Calculated properties

HSE predicts that the barium lead selenide BaPb$_{3}$Se$_{4}$ [#65] has a calculated E$_{g}$^dir of 1.294 eV.
HSE gives BaCaAsF [#129] a calculated band gap of 2.15 eV.
PET-OMat-S (machine-learned potential) predicts that In2GaAl3As4Sb2 [Cm] has an arithmetic mean of the Voigt and Reuss shear moduli of 27.58 GPa, a Hill Young's modulus E$_{H}$ of 70.16 GPa, a highest Γ-point phonon frequency of the simulation cell of 334.0 cm^-1, a mixing enthalpy with respect to Cm In$_{3}$Al$_{3}$As$_{4}$Sb$_{2}$ and Cm Ga$_{3}$Al$_{3}$As$_{4}$Sb$_{2}$ of 18.53 meV atom⁻¹, a ν$_{H}$ of 0.272 and an empirically predicted hardness H$_{V}$ of 4.164 GPa.
vdW-DF predicts that ZnCdSSe [#8] (under 1.5 GPa) has a calculated band gap of 1.07 eV. Experimentally, Cd0.5Zn0.5S0.5Se0.5 (wurtzite, P63mc) has a band gap of 2.43 eV (film, 300 K, optical transmission).
PET-MAD-S 1.6 (machine-learned potential) gives In2AlNP2 [P3m1] a volume per atom of 20.2 A^3/atom.
GGA-PBEsol predicts that Ba2AgAsO6 [I4/m] has a Debye temperature from elastic constants of 329.6 K.
HSE gives MgHgSe2 [Pmn21] a lattice constant a of 4.304 Å, a b of 8.541 Å, a lattice parameter c of 6.061 Å, a D$_{calc}$ of 5.706 g/cm^3, an average nearest-neighbour interatomic distance of 2.602 Å and an average distance d$_{avg}$ from Se to the 4 nearest atoms of 2.626 Å.
PET-OMAD-S (machine-learned potential) predicts that In$_{2}$SiSTe$_{2}$ [#42] (remark: doubtful) has a highest Γ-point phonon frequency of the simulation cell of 363.7 cm^-1.
PBEsol+DMFT gives FeNiPt$_{8}$ intermetallic [#10] a long-time d-shell moment in the paramagnet (maximum over sites) of 2.838 μ_B and a maximum instantaneous local moment of a d shell of 2.994 μ_B.
r²SCAN gives the hafnium tin oxide HfSnO$_{4}$ [#15] (+1.5% (100) biaxial strain) a first-shell O bond distance (max.) of 2.232 Å and a strain along the (100) plane normal of -0.819 %.
GGA-PBEsol gives the scandium iron selenide Sc$_{5}$FeSe$_{6}$ [#162] (remark: not the ground state) a lowest zone-centre optic mode frequency (negative when imaginary) of -43.24 cm^-1.
optPBE-vdW predicts that CaAgSCl [#160] (remark: without LO-TO splitting) has a highest-frequency Γ mode without LO–TO splitting of 239 cm^-1.
LDA predicts that PbSi$_{4}$C$_{5}$ [#82] has a harmonic mean of the directional hole effective masses of 0.499 m0.
non-SCC DFTB (tight binding) predicts that Si$_{5}$C$_{3}$ [#160] (-2% uniaxial strain parallel to [0001]) (remark: doubtful: it relaxed to a cell whose proportions differ from the given one's by over 8%) has an E$_{strained}$ − E$_{unstrained}$ of 6.683 meV atom⁻¹ and a longitudinal stress in uniaxial tension (+) or compression (−) of -7.197 GPa.
HSEsol predicts that cubic Laves phase NbCr$_{2}$ has a lowest zone-centre optic mode frequency (negative when imaginary) of 206.3 cm^-1.
GGA-PBEsol gives the sodium beryllium phosphide NaBeP [#194] a volume per atom of 16.9 A^3/atom.